Computed values

| compound | symmetry | case | method | remark | result | experiment |
|---|---|---|---|---|---|---|
| indium oxyfluoride | Fddd, No. 70 | - | HSE06@PBE | - | calculated bandgap energy 3.06 eV | - |
| hafnium zirconium sulfide HfZrS4 | - | two-dimensional crystal, +1.5% in-plane biaxial strain | DFT-r2SCAN | - | calculated smallest direct gap 1.744 eV | - |
| InB2N3 | Amm2, No. 38 | - | rev-vdW-DF2 | - | D_calc 4.578 g/cm^3; average distance from each atom to its closest neighbor 1.535 Å; a-axis length 6.098 Å; lattice constant b 2.735 Å; unit-cell parameter c 15.52 Å; mean distance d_avg of the 3 nearest atoms from the In site 2.023 Å | - |
| indium fluoride | R-3c, No. 167 | at 5 GPa | DFT-r2SCAN | - | lowest zone-centre optic mode frequency (negative when imaginary) 90.02 cm-1 | - |
| intermetallic Ti3MoAl8 | Imm2, No. 44 | -3% [100] uniaxial strain, lateral dimensions fixed | DFT-r2SCAN | - | DOS within ~0.4 eV of E_F 0.487 states/eV per atom | - |
| InBNP | P3m1, No. 156 | at 12 GPa | DFT-PBEsol | - | a-axis length 3.245 Å; unit-cell parameter c 5.574 Å; D_calc 5.574 g/cm^3; average distance from each atom to its closest neighbor 1.781 Å; minimum first-shell coordination distance d_min of N 1.516 Å; largest N–ligand distance in the first coordination shell 1.516 Å | - |
| AgSbHf2O6 | R3, No. 146 | - | DFT-PBE | - | formation energy from the elements -2.36 eV atom⁻¹ | - |
| PbZrO2Se | P4/mmm, No. 123 | - | DFT (LDA) | - | atomic volume 18.2 A^3/atom | - |
| delta-titanium hydride | - | at 9 GPa | PET-OMat-S (machine-learned potential) | - | atomic volume 6.8 A^3/atom | TiH2 (Fm-3m) at ambient pressure: volume 7.25 Å³/atom (diffraction) |
| MgGeO2 | Amm2, No. 38 | - | MACE-MPA-0 (machine-learned potential) | - | atomic volume 12.9 A^3/atom | - |
| gallium selenide | - | two-dimensional crystal, -0.8% in-plane biaxial strain | DFT-PBE | - | calculated smallest direct gap 2.085 eV | - |
| MgCdSSe | R3m, No. 160 | - | DFT-PBEsol | - | formation energy from the elements -0.91 eV atom⁻¹ | - |
| iron nickel oxide FeNiO2 | C2/m, No. 12 | uniaxially strained by -1.5% along [010] | DFT-PBEsol | doubtful | DOS within ~0.4 eV of E_F 0.711 states/eV per atom | - |
| Fe3PtPdNi | Pmm2 | - | DFT-PBEsol | - | magnetic moment per atom 1.65 μ_B/atom | - |
| titanium germanide TiGe | F-43m, No. 216 | - | MACE-MPA-0 (machine-learned potential) | doubtful: the cell is unstable against strain in DFT | second-order elastic constant C11 46.39 GPa; second-order elastic constant C12 52.84 GPa; second-order elastic constant C44 -12.16 GPa | - |
| MnCoPtNi5 | Immm | - | PET-OMat-S (machine-learned potential) | - | Hill shear modulus 88.23 GPa; VRH Young's modulus 227.7 GPa; Poisson's ratio ν_H in the Hill approximation 0.290; polycrystalline longitudinal sound velocity 5.300 km s⁻¹; speed of sound (shear waves, polycrystal) 2.881 km s⁻¹; Debye temperature Θ_D from the average sound velocity 420.8 K | - |
| zirconium tin platinum selenide ZrSnPtSe6 | R3, No. 146 | - | rev-vdW-DF2 | - | atomic volume 24.8 A^3/atom | - |
| ScSi2NbO8 | I-4m2, No. 119 | (110)-plane biaxial strain: -3.6%, cell clamped out of plane | DFT-r2SCAN | - | calculated bandgap energy 3.65 eV | - |
| titanium tungsten silicide TiWSi4 | F222, No. 22 | - | DFT-PBE | - | DOS within ~0.2 eV of E_F 0.324 states/eV per atom | - |
| hafnium vanadium nitride Hf3V2N5 | R-3m, No. 166 | +3% [0001] uniaxial strain, lateral dimensions fixed | DFT-PBE | doubtful | magnetic moment per atom 0.13 μ_B/atom | - |
| intermetallic NbMoRu6 | P4/mmm, No. 123 | (001) biaxial strain, ε = +3% | DFT-r2SCAN | - | atomic volume 14.7 A^3/atom | - |
| GeSiN2O | Cc, No. 9 | uniaxially strained by -2% along [010] | DFT-PBEsol | - | largest Ge–ligand distance in the first coordination shell 1.827 Å; avg. transverse strain ε_T 0.249 % | - |
| InAlPSb | P3m1, No. 156 | (10-10) biaxial strain, ε = +1% | PW91 | - | atomic volume 28.8 A^3/atom | - |
| ZnSiO3 | Ibam | +1% uniaxial strain along [010], other dimensions held | DFT-PBEsol | - | average distance from each atom to its closest neighbor 1.695 Å; minimum first-shell coordination distance d_min of O 1.632 Å; largest O–ligand distance in the first coordination shell 1.636 Å | - |